Calculated properties

TaIrRhZn in I-4m2; HISS; DOS near E_F (about ±0.4 eV) 0.214 states/eV per atom
In3Zn6YLa2Mg3 in F222; MACE-MPA-0 (machine-learned potential); bulk elastic modulus 60 GPa
vanadium molybdenum fluoride (VMoF6) in R-3, (10-10) surface plane, 7.4 Å film; r2SCAN meta-GGA; EA 6.34 eV
Cd4Zn2S3Se3 in Cm, neutral S vacancy (next to 1 Cd and 3 Zn), 36-atom cell; HSE06 hybrid DFT; calculated largest gap near E_F 2.149 eV; calculated occupied-unoccupied gap 2.149 eV
ZrHfSe2Te2 in Pm, isolated sheet, 4 layers; HSE06+D3(BJ) (remark: doubtful: this k-mesh is coarse for a metal); IP 5.11 eV
monoclinic ZrO2 in P21/c; SevenNet-l3i5 (machine-learned potential); volume 12.2 Å³ per atom [observed: volume = 11.70 Å³/atom (diffraction)]
Ta2VRu5 in Pbam, Hf substituting for V, 1 in 4; DFT-LDA (remark: doubtful: it includes the strain energy of another functional's geometry); ΔE_sub -0.28 eV
AlB2-type MgB2 in P6/mmm, Bi substituting for Mg, 1 in 8; DFT (PBEsol); DOS near E_F (about ±0.4 eV) 0.217 states/eV per atom
AgZn3GaS5 in P1, Cu substituting for Zn (site 1 of 6), 1 in 12; r²SCAN+D3(BJ)-ATM; calculated largest gap near E_F 2.077 eV; calculated occupied-unoccupied gap 0.000 eV
Zr6NO2 in Pnnm; HSE06 hybrid DFT; calculated band-gap energy 0.00 eV
Pt-Ni-Cu compound Pt2Ni3Cu5 in P-6m2, Au at the Ni position (AuNi) (site 2 of 2), 11.1% Au; vdW-DF2 (remark: doubtful); spin polarization around the Fermi energy -1.80 %; net spin magnetic moment per cell 0.162 Bohr magnetons; largest on-site spin moment 0.033 Bohr magnetons
molybdenum nickel silicide (MoNi2Si3) in R3m, Nb at the Mo position (NbMo), 1 in 4; r2SCAN meta-GGA; DOS near E_F (about ±0.4 eV) 0.410 states/eV per atom
YSeO3F in P21/m, (010) surface, 10.5 Å film; rev-vdW-DF2; EA 2.87 eV
MnPbZnMgO6 in R3; PBEsol+SOC; net magnetization 0.30 μB/atom
Hf3Zr2SSe9 in P3m1, neutral Zr vacancy (site 2 of 2), 45-atom cell; r²SCAN+D3(BJ) (remark: doubtful: the moment doesn't fit the electron count, so bands are partly filled on this k-mesh); calculated occupied-unoccupied gap 0.000 eV
MoWTeS2Se, isolated sheet; PBE0@PBE (remark: doubtful); EA 3.99 eV